First-principles data

tetragonal dimolybdenum boride(103) | r2SCAN meta-GGA | work function: 4.36 eV
orthorhombic beryllium silicon nitride(010) | r2SCAN meta-GGA | ionization potential (semilocal DFT): 7.04 eV | electron affinity (semilocal DFT): 1.24 eV
Rh2Ge3Te3 (Cc, monoclinic) | r²SCAN+rVV10 | V/N: 22.1 Å3/atom
Zr-Au-In compound ZrAuIn (F-43m, cubic) | r2SCAN meta-GGA | E_f: -0.61 eV atom⁻¹
ZnSi3C2N2 (P-4m2) | r2SCAN meta-GGA | r2SCAN electronic dielectric constant: 5.66
BiAl(BO3)2 (R-3, rhombohedral) | r²SCANh | magnetic moment: 0.00 μB per atom
baria (BaO) (P63/mmc, hexagonal), (11-28) slab | r2SCAN meta-GGA | surface energy σ: 0.60 J/m²
Ti-Nb-Tc compound TiNbTc (I4mm, tetragonal), (103) slab | r2SCAN meta-GGA | surface energy σ: 2.53 J/m²
Bi2Se3 (Cmcm) | r²SCAN+rVV10 | V/N: 29.1 Å3/atom; vs lab value: Bi2Se3 (R-3m): volume 28.38 Å³/atom (diffraction)
yttrium monoaluminate (YAlO3) (C2/c, monoclinic) | r2SCAN meta-GGA | calculated density: 5.36 g cm⁻³ | decomposition energy (negative if stable): 12 meV/atom; vs lab value: YAlO3 (perovskite, Pnma): density 5.37 g/cm³ (single crystal)
copper oxide Cu13O7 (C2/c, monoclinic) | r²SCAN+U+rVV10 (remark: the magnetic order is undecided) | maximum local magnetic moment: 0.30 Bohr magnetons | magnetization: 0.05 T | magnitude of the spin polarisation P at the Fermi energy: 100 % | energy change from FM to the most stable non-FM ordering: 0.0 meV per magnetic atom
actinium iridium carbide Ac3IrC4 (C2/m, monoclinic) | r²SCAN+rVV10 | V/N: 19.6 Å3/atom
iron cobalt nickel antimonide Fe2CoNiSb8 (P-1, triclinic) | r2SCAN meta-GGA | incompressibility: 93 GPa
copper hafnium tantalum oxide Cu3HfTa3O12 (R3c, rhombohedral) | r2SCAN meta-GGA | calculated density: 8.32 g cm⁻³ | decomposition energy (negative if stable): 95 meV/atom | cohesive energy of the solid: 6.42 eV atom⁻¹ | DOS(EF): 0.45 per eV per atom
hafnium indium boride HfInB (P-6m2, hexagonal) | r2SCAN meta-GGA | incompressibility: 127 GPa
Li2La8Si6O24(O2) (P-6, hexagonal) | r2SCAN meta-GGA | STH level depth: 2.93 eV | self-trapped hole (STH) binding energy: 1.36 eV